## BaCaZnIn (F-43m), Hf_Ca center, 1 out of 8
DFT-r2SCAN results
length of lattice vector a: 7.954 Å
mean distance between the dopant and its 8 nearest neighbours: 3.012 Å
change in average atomic volume: -1.082 %

## TlNi3O6 (C2/m), (100) surface plane, film thickness 9.4 Å
DFT-HSE06 results
remark: doubtful: it includes the strain energy of another functional's geometry
surface energy: 0.15 J/m²

## Tl2ZnSiTe4 (I-42m), neutral Zn vacancy, 32-atom cell, from the pure elements
DFT (LDA) results
E_form: 1.89 eV

## TaNb3Ru4 (P4/mmm)
DFT-HSE06 results
theoretical energy band gap: 0.00 eV

## LaAlWO6 (P312), (11-20) surface plane, film thickness 7.6 Å
DFT-PBEsol results
ionization potential: 6.68 eV

## Zr2SnPtSe8 (P3m1), neutral V_Se center (site 8 of 8), relative to the pure elements, supercell of 36 atoms
r2SCAN+D3(BJ)-ATM results
remark: doubtful: it includes the strain energy of another functional's geometry
E_form: 2.24 eV

## Fe2PtNi (I4/mmm)
DFT-r2SCAN results
average volume per atom: 12.6 A^3/atom

## CoNi (Pnma)
DFT-HSE06 results
theoretical energy band gap: 0.00 eV

## Hf5CoZn4 (P4/mmm)
DFT-HSE06 results
theoretical energy band gap: 0.00 eV

## Hf3Zr2Se7Te3 (P3m1), S substituting for Se (site 6 of 7), 1 in 21
HSE06+D3(BJ) results
DOS within ~0.4 eV of E_F: 0.141 states/eV per atom

## matlockite-type dysprosium oxychloride
r2SCAN+SOC results
net magnetization: 1.65 μB per atom
experimental value: saturation moment per atom 3.067 μB (tetragonal PbFCl-type, single crystal, in a saturating field, along a, 2 K, magnetometry)

## Cs2ZrBr5I (I4mm), K_Cs center, 1 out of 8
SCAN+rVV10 results
theoretical widest gap in the density of states around E_F: 2.617 eV
theoretical energy of the lowest unoccupied state relative to the highest occupied state: 2.617 eV